MgEr4Ni (F-43m): theory against experiment

### Lattice constant a
| source | value | notes |
|---|---|---|
| PBE | 13.47 Å | calculated |
| lab | 13.543 Å | X-ray diffraction |